- VB₂F₈ (C2/m, No. 12), Vac_B (q = 0) center, 33-atom supercell: HSE06+D3(BJ) (remark: doubtful) calculated max. energy gap near EF 2.438 eV
- Ti-Fe-Ni-Al compound TiFeNiAl (F-43m, No. 216): PBEsol+DMFT largest local d moment surviving at long times in the paramagnet 0.502 μ_B, maximum short-time (τ = 0) d-shell moment 1.721 μ_B
- gold copper fluoride AuCuF₆ (R-3, No. 148), Zn_Au center, substituted fraction x = 1/4: HSE06 calculated electronic gap between occupied and empty levels 0.000 eV, net μ_spin per cell 3 μ_B, largest local magnetic moment (spin contribution) 1.025 μ_B
- Mg-Ir-Zn compound Mg₂Ir₃Zn₆, (100)-oriented film, ca. 9 Å thick, in the ordered crystal's own setting, outermost Mg sites occupied by Ca: HSE06 N(E) within ~0.2 eV of EF 0.409 states/eV per atom
- scandium niobium boride ScNb₂B₄ (Immm, No. 71), (010) slab, 8.4 Å thick film: HISS workfunction 4.29 eV
- L10 RhV: r2SCAN lattice parameter a 2.721 Å, c 3.632 Å, ρ 9.501 g/cm^3, average distance from each atom to its closest neighbor 2.646 Å, mean separation ⟨d⟩ between vanadium and its 12 closest neighbors 2.671 Å [experiment: a = 2.749, c = 3.595 Å (diffraction)]
- Zr-Ni-Cu compound Zr₄NiCu (I422, No. 97), (100) slab, 13.1 Å thick film: LDA (remark: doubtful: it includes the strain energy of another functional's geometry) surface energy γ 2.05 J m-2
- titanium nickel silicide TiNi₃Si₄ (Pmc2₁, No. 26): PBEsol N(E) within ~0.4 eV of EF 0.438 states/eV per atom
- Pd-Au-Ag compound Pd₃Au₃Ag (P6₃/m, No. 176): BEEF-vdW (remark: doubtful: it includes the strain energy of another functional's geometry) formation energy from the elements -0.05 eV/atom
- barium iron phosphide BaFeP (P4/nmm, No. 129): r2SCAN N(E) within ~0.2 eV of EF 0.711 states/eV per atom
- cadmium mercury zinc telluride Cd₃HgZn₂Te₆ (P1, No. 1), Cl_Te center (site 6 of 6), substituted fraction x = 1/18: r2SCAN lattice parameter a 4.502 Å, b-axis lattice constant 9.093 Å, c 10.20 Å, average bond length at the dopant site (4 nearest neighbors) 2.949 Å, volumetric strain based on volume per atom 0.455 %
- tantalum nitride Ta₄N₅, (100)-oriented film, ~14 Å thick: LDA N(E) within ~0.2 eV of EF 0.297 states/eV per atom
- palladium iridium silicide PdIr₂Si₂ (C2/m, No. 12): HSE06 calculated Eg 0.00 eV
- Ta2WC3 (I4/mmm): r2SCAN formation energy from the elements -0.41 eV/atom
- yttrium nickel aluminum germanide Y₃NiAl₃Ge₂ (P31m, No. 157), Ge_Al (q = 0) center, 27-atom supercell: AM05 N(E) within ~0.4 eV of EF 0.437 states/eV per atom
- Sc₃CAs (Cmcm, No. 63): LDA N(E) within ~0.4 eV of EF 0.772 states/eV per atom